Calculated properties

DFT-PBEsol gives CuPt-ordered In$_{2}$AsSb [R3m, #160] (-0.8% equibiaxial strain in (11$\bar{2}$0)) (remark: doubtful) a density of states within about 0.2 eV of the Fermi level of 0.034 states/eV per atom.
DFT-PBE gives hexagonal Pt$_{5}$La [P6/mmm, #191] (remark: doubtful) a density of states within about 0.2 eV of the Fermi level of 0.626 states/eV per atom.
DFT-PBEsol predicts that monoclinic Ta$_{3}$HfC$_{4}$ [C2/m, #12] (+2% equibiaxial strain in (100)) has a density of states within about 0.2 eV of the Fermi level of 0.305 states/eV per atom, an energy relative to the unstrained cell of 16.99 meV/atom and a mean in-plane stress, positive in tension of 11.83 GPa.
DFT-PBE predicts that monoclinic AlFeCrSb [P2$_{1}$, #4] (+1% axial strain in the [001] direction) (remark: doubtful: the average over energy may be far from the value at the Fermi level itself, and can even change the other way) has a density of states within about 0.2 eV of the Fermi level of 0.567 states/eV per atom and a spin polarisation near the Fermi level of -35.38 %.
DFT-r2SCAN gives body-centered cubic strontium (+0.8% equibiaxial strain in (001)) a density of states within about 0.2 eV of the Fermi level of 1.208 states/eV per atom.
DFT-PBEsol gives δ′-niobium nitride a density of states within about 0.2 eV of the Fermi level of 0.208 states/eV per atom and a mean Fermi velocity of 4.519 10⁵ m/s.
optB88-vdW gives a sheet of WTiSe4 a density of states within about 0.2 eV of the Fermi level of 0.515 states/eV per atom.
SCAN predicts that Ir (iridium) has a density of states within about 0.2 eV of the Fermi level of 0.769 states/eV per atom and a mean Fermi velocity of 8.996 10⁵ m/s.
rev-vdW-DF2 gives orthorhombic NbTaP$_{2}$ [Pmm2, #25] (strained +5.4% in shear between [001] and [010]) a density of states within about 0.2 eV of the Fermi level of 0.212 states/eV per atom, an energy relative to the unstrained cell of 28.18 meV/atom and a shear stress of 10.37 GPa.
MS2 predicts that a two-dimensional (2D) nanosheet of CoTe$_{2}$ (cobalt ditelluride) has a density of states within about 0.2 eV of the Fermi level of 0.499 states/eV per atom.
DFT-r2SCAN gives orthorhombic GaCu$_{3}$Ni$_{3}$Li [Amm2, #38] (in the LiNi$_{3}$Cu$_{3}$Sn lattice) a density of states within about 0.2 eV of the Fermi level of 0.552 states/eV per atom.
WC gives Cu2Ag5In3 [Pm] (at 3 GPa) a density of states within about 0.2 eV of the Fermi level of 0.301 states/eV per atom.
BLYP predicts that monoclinic CuInCo$_{2}$ [Cm, #8] has a density of states within about 0.2 eV of the Fermi level of 0.947 states/eV per atom, a mean Fermi velocity of 2.367 10⁵ m/s, a spin polarisation near the Fermi level of -53.16 % and a largest spin moment on one atom of 1.406 μB.
LAK gives MnCo3 [Pm-3m] (remark: not the ground state; doubtful) a density of states within about 0.2 eV of the Fermi level of 1.826 states/eV per atom and a mean Fermi velocity of 2.325 10⁵ m/s.
DFT-PBE predicts that a two-dimensional (2D) nanosheet of SnTaSe$_{4}$ has a density of states within about 0.2 eV of the Fermi level of 0.408 states/eV per atom.
DFT (LDA) gives tetragonal TaBaAsO$_{2}$ [P4/mmm, #123] a density of states within about 0.2 eV of the Fermi level of 0.216 states/eV per atom.
optB88-vdW predicts that Si5C4Ge [Imm2] (-2.25% biaxial strain in the (001) plane) has a density of states within about 0.2 eV of the Fermi level of 0.094 states/eV per atom.
DFT-PBEsol gives beta-cobalt a density of states within about 0.2 eV of the Fermi level of 1.141 states/eV per atom, a mean Fermi velocity of 3.750 10⁵ m/s, a spin polarisation near the Fermi level of -73.99 %, a shear modulus (Hill average) of 115.4 GPa, a Young's modulus (Hill average) of 299.0 GPa and an elastic constant C11 of 333.7 GPa. In experiments on it, the Young's modulus is 199.7 GPa (β (fcc), 298 K) and the C11 is 225 GPa (298 K). In experiments on Co (P63/mmc), the shear modulus is 76.5 GPa.
DFT (LDA) gives trigonal TaZr$_{2}$N$_{3}$ [P$\bar{3}$m1, #164] a density of states within about 0.2 eV of the Fermi level of 0.374 states/eV per atom.
PW91 predicts that tetragonal SnCd$_{7}$ [P4/mmm, #123] (strained +4.5% in shear between [001] and [100]) has a density of states within about 0.2 eV of the Fermi level of 0.368 states/eV per atom.
WC gives gamma-CuTi [P4/nmm, #129] (under uniaxial strain of +1.5% in the [110] direction, other dimensions fixed) a density of states within about 0.2 eV of the Fermi level of 0.629 states/eV per atom and a mean Fermi velocity of 3.747 10⁵ m/s.
DFT-PBE predicts that orthorhombic Ti$_{2}$CSi [Pmmn, #59] has a density of states within about 0.2 eV of the Fermi level of 0.398 states/eV per atom.
DFT-PBEsol gives tetragonal Pt$_{2}$ThSi$_{2}$ [P4/nmm, #129] (-3% equibiaxial strain in (001)) a density of states within about 0.2 eV of the Fermi level of 0.380 states/eV per atom, an energy relative to the unstrained cell of 22.27 meV/atom and a mean in-plane stress, positive in tension of -5.694 GPa.
DFT-PBEsol gives rhombohedral Bi$_{2}$Au$_{4}$Na [R$\bar{3}$m, #166] a density of states within about 0.2 eV of the Fermi level of 0.281 states/eV per atom.